[PBEsol] monoclinic Sr2Mg2Zn3CuSi4 (space group Cm, #8): crystal density = 4.331 g/cm³, mean NN distance = 2.593 Å, cell length a = 16.76 Å, unit-cell edge length b = 4.175 Å, cell length c = 7.238 Å, ∠(a, c) of the conventional cell = 115.6 deg
[r²SCAN] monoclinic Pd6InSn7 (space group Cm, #8): crystal density = 8.896 g/cm³, mean NN distance = 2.716 Å, cell length a = 19.01 Å, unit-cell edge length b = 4.266 Å, cell length c = 7.355 Å, ∠(a, c) of the conventional cell = 97.41 deg
[HSE06] trigonal Al2InB3P3Sb3 (space group P31m, #157): crystal density = 4.555 g/cm³, mean NN distance = 2.171 Å, cell length a = 6.572 Å, cell length c = 6.426 Å, average distance from In to its 4 nearest neighbors = 2.569 Å, average distance from Al to its 4 nearest neighbors = 2.420 Å
[r²SCAN] KReCl6 (space group Fm-3m): crystal density = 2.278 g/cm³, mean NN distance = 2.415 Å, cell length a = 10.85 Å, average distance from Cl to the nearest atom = 2.316 Å
[r²SCAN] Ba3SrIr4 (space group Pm): crystal density = 8.776 g/cm³, mean NN distance = 2.782 Å, cell length a = 5.832 Å, unit-cell edge length b = 4.596 Å, cell length c = 8.956 Å, ∠(a, c) of the conventional cell = 90.73 deg
[r²SCAN] triclinic Cs2Li2SiO4 (space group P-1, #2): crystal density = 4.296 g/cm³, mean NN distance = 1.998 Å, cell length a = 5.558 Å, unit-cell edge length b = 5.753 Å, cell length c = 9.294 Å, average distance from Cs to its 5 nearest neighbors = 3.088 Å [expt.: a = 5.581 Å (powder, Guinier-Simon X-ray diffraction, on the paper's own axes)]
[r²SCAN] orthorhombic Sc8Ag4Zn3Cd (space group Fmm2, #42): crystal density = 5.795 g/cm³, mean NN distance = 2.919 Å, cell length a = 6.821 Å, unit-cell edge length b = 9.620 Å, cell length c = 19.21 Å, average distance from Zn to its 14 nearest neighbors = 3.132 Å
[HSE06] cubic Zr4Au4Al3Ga (space group P-43m, #215): crystal density = 8.762 g/cm³, mean NN distance = 2.711 Å, cell length a = 6.274 Å, average distance from Ga to its 4 nearest neighbors = 2.734 Å, average distance from Al to its 4 nearest neighbors = 2.711 Å
[HSE06] SrCa2Mg3O6 (space group C2/m): crystal density = 3.800 g/cm³, mean NN distance = 2.136 Å, cell length a = 5.629 Å, unit-cell edge length b = 9.907 Å, cell length c = 5.522 Å, ∠(a, c) of the conventional cell = 107.2 deg
[r²SCAN] La8Ag6CuAu (space group I4/mmm): crystal density = 7.703 g/cm³, mean NN distance = 3.259 Å, cell length a = 5.356 Å, cell length c = 30.34 Å, average distance from Cu to its 8 nearest neighbors = 3.221 Å, average distance from Au to its 8 nearest neighbors = 3.221 Å
[r²SCAN] orthorhombic HfZrMoSi2 (space group Cmmm, #65): crystal density = 8.311 g/cm³, mean NN distance = 2.552 Å, cell length a = 9.440 Å, unit-cell edge length b = 9.464 Å, cell length c = 3.773 Å, average distance from Hf to its 6 nearest neighbors = 2.734 Å
[HSE06] rhombohedral Sc2AsPO6 (space group R3m, #160): crystal density = 3.351 g/cm³, mean NN distance = 1.781 Å, cell length a = 5.694 Å, cell length c = 15.45 Å, average distance from As to its 3 nearest neighbors = 1.796 Å, average distance from P to its 3 nearest neighbors = 1.642 Å
[PBEsol] tetragonal Ta4CoIr5Al6 (space group I-42m, #121): crystal density = 13.42 g/cm³, mean NN distance = 2.661 Å, cell length a = 5.514 Å, cell length c = 15.52 Å, average distance from Co to its 12 nearest neighbors = 2.735 Å, average distance from Ir to its 12 nearest neighbors = 2.759 Å
[r²SCAN] orthorhombic Sc8AsPBi6 (space group Immm, #71): crystal density = 7.081 g/cm³, mean NN distance = 2.857 Å, cell length a = 8.241 Å, unit-cell edge length b = 8.343 Å, cell length c = 11.73 Å, average distance from As to its 6 nearest neighbors = 2.820 Å
[PBEsol] orthorhombic VFe3 (space group Fmmm, #69) (remark: doubtful): crystal density = 8.015 g/cm³, mean NN distance = 2.401 Å, average distance from Fe to its 12 nearest neighbors = 2.530 Å
[r²SCAN] monoclinic Pb2CdHgSn4Se8 (space group P2/m, #10): crystal density = 7.085 g/cm³, mean NN distance = 2.926 Å, cell length a = 7.302 Å, unit-cell edge length b = 8.503 Å, cell length c = 7.312 Å, ∠(a, c) of the conventional cell = 108.8 deg
[r²SCAN] monoclinic ZrSc2Ir6Co3 (space group C2/m, #12): crystal density = 14.14 g/cm³, mean NN distance = 2.718 Å, cell length a = 9.337 Å, unit-cell edge length b = 5.642 Å, cell length c = 6.754 Å, ∠(a, c) of the conventional cell = 93.79 deg
[r²SCAN] monoclinic RbKScSbTe4 (space group P2/m, #10): crystal density = 4.711 g/cm³, mean NN distance = 3.150 Å, cell length a = 7.703 Å, unit-cell edge length b = 4.411 Å, cell length c = 8.689 Å, ∠(a, c) of the conventional cell = 106.8 deg
[r²SCAN] Y4CBiSb (space group Cmcm): crystal density = 6.318 g/cm³, mean NN distance = 2.647 Å, cell length a = 6.810 Å, unit-cell edge length b = 15.83 Å, cell length c = 6.810 Å, average distance from Sb to its 9 nearest neighbors = 3.331 Å
[r²SCAN] monoclinic Co4Ag4CuRu3 (space group Cm, #8): crystal density = 10.13 g/cm³, mean NN distance = 2.550 Å, cell length a = 9.730 Å, unit-cell edge length b = 5.333 Å, cell length c = 8.008 Å, ∠(a, c) of the conventional cell = 125.3 deg
[HSE06] orthorhombic Na3AuCo4O8 (space group Imm2, #44): crystal density = 6.481 g/cm³, mean NN distance = 1.977 Å, cell length a = 2.875 Å, unit-cell edge length b = 22.54 Å, cell length c = 4.978 Å, average distance from Au to its 2 nearest neighbors = 2.032 Å
[PBEsol] monoclinic La3YLu4O12 (space group Pm, #6): crystal density = 8.210 g/cm³, mean NN distance = 2.218 Å, cell length a = 5.726 Å, unit-cell edge length b = 8.298 Å, cell length c = 5.949 Å, ∠(a, c) of the conventional cell = 90.08 deg
[r²SCAN] orthorhombic TiMoGe4 (space group Pmn21, #31): crystal density = 7.416 g/cm³, mean NN distance = 2.603 Å, cell length a = 3.444 Å, unit-cell edge length b = 6.454 Å, cell length c = 8.752 Å, average distance from Ti to its 9 nearest neighbors = 2.721 Å
[r2SCAN+D3(BJ)] monoclinic HfTaNbTe6 (space group Cm, #8): crystal density = 8.062 g/cm³, mean NN distance = 2.793 Å, cell length a = 14.97 Å, unit-cell edge length b = 3.761 Å, cell length c = 9.492 Å, ∠(a, c) of the conventional cell = 110.1 deg
[r²SCAN] SrNb2O6 (space group C2/m): crystal density = 4.624 g/cm³, mean NN distance = 1.938 Å, cell length a = 9.994 Å, unit-cell edge length b = 3.868 Å, cell length c = 7.546 Å, ∠(a, c) of the conventional cell = 114.5 deg [expt.: SrNb2O6 (monoclinic, P21/c): density 5.11 g/cm³ (298 K)]
[HSE06] monoclinic Cu2In2TeS3 (space group C2, #5): crystal density = 5.138 g/cm³, mean NN distance = 2.411 Å, cell length a = 12.84 Å, unit-cell edge length b = 5.723 Å, cell length c = 5.707 Å, ∠(a, c) of the conventional cell = 116.5 deg
[r²SCAN] monoclinic Y2Pd2Pt4Si (space group C2/m, #12): crystal density = 12.58 g/cm³, mean NN distance = 2.503 Å, cell length a = 9.850 Å, unit-cell edge length b = 5.628 Å, cell length c = 6.607 Å, ∠(a, c) of the conventional cell = 120.2 deg
[HSE06] tetragonal ordered Ba0.5Sr0.5Po (space group P4/mmm, #123): crystal density = 6.157 g/cm³, mean NN distance = 3.513 Å, average distance from Ba to its 6 nearest neighbors = 3.513 Å, average distance from Sr to its 6 nearest neighbors = 3.513 Å
[r²SCAN] monoclinic Fe2Co3Ga (space group C2/m, #12): crystal density = 8.544 g/cm³, mean NN distance = 2.435 Å, cell length a = 8.542 Å, unit-cell edge length b = 3.999 Å, cell length c = 4.914 Å, ∠(a, c) of the conventional cell = 124.0 deg
[HSE06+D3] orthorhombic In2Te5 (space group Cmc21, #36): crystal density = 5.781 g/cm³, mean NN distance = 2.802 Å, cell length a = 4.307 Å, unit-cell edge length b = 16.76 Å, cell length c = 13.81 Å, average distance from In to its 4 nearest neighbors = 2.819 Å
[HSE06] tetragonal ordered Hf0.75Zr0.25O2 (space group P-42m, #111): crystal density = 9.523 g/cm³, mean NN distance = 2.070 Å, cell length a = 5.098 Å, cell length c = 5.064 Å, average distance from Zr to its 4 nearest neighbors = 2.055 Å, average distance from Hf to its 4 nearest neighbors = 2.139 Å
[r²SCAN] orthorhombic Pt6CoAl2 (space group Fmmm, #69): crystal density = 16.44 g/cm³, mean NN distance = 2.591 Å, cell length a = 3.936 Å, unit-cell edge length b = 11.15 Å, cell length c = 11.82 Å, average distance from Pt to its 12 nearest neighbors = 2.768 Å